Computed values

Compound, Symmetry, System, measured, Method, Remark, Result
Zn6SSe5, P3m1, -, -, DFT-r2SCAN, -, V/N 22 Å^3/atom
FeAsSiO, P4mm, -, -, PBEsol+SOC, not the ground state, total magnetic moment per atom 0.0 μB per atom
LuOsH6, R-3m, -, -, DFT-r2SCAN, -, V/N 8 Å^3/atom
Be4IrAl, F-43m, -, -, PET-OMAD-S (machine-learned potential), -, lowest zone-center optical phonon frequency (negative if imaginary) 242.6 cm^-1; average lattice thermal conductivity at room temperature 20.98 W/m-K; lattice thermal conductivity (κ_xx + κ_yy + κ_zz)/3 at room temperature with one isotope per element 21.05 W/m-K
LiSrAs, P63/mmc, -, -, SevenNet-l3i5+D3(BJ) (machine-learned potential), -, heat of formation -1.1 eV/atom
Li2CN2, R-3m, -, -, mBJ, -, calculated bandgap energy 5.8 eV
ordered HgSe0.6Te0.4, R3m, -, -, DFT (LDA), doubtful: it includes the strain energy of another functional's geometry, heat of formation -0.2 eV/atom
Ga2InN2As, P3m1, -, -, PET-MAD-S 1.6 (machine-learned potential), without LO-TO splitting, highest phonon wavenumber at q = 0 (without LO–TO splitting) 624 cm^-1
ZrMn4Cu, F-43m, -, -, SevenNet-l3i5 (machine-learned potential), -, V/N 13 Å^3/atom
InSb3Se4Te2, R3m, constrained to the BiSb3Se4Te2 lattice, -, MVS, -, calculated bandgap energy 0.9 eV
wurtzite ZnSe, -, +2% [1-100] uniaxial strain, unstrained ZnSe (P63mc): volume 22.39 Å³/atom (diffraction), PET-MAD-S 1.6 (machine-learned potential), -, V/N 23 Å^3/atom
AlAu, P-3m1, (4+4) SL, -, DFT-PBEsol, -, V/N 17 Å^3/atom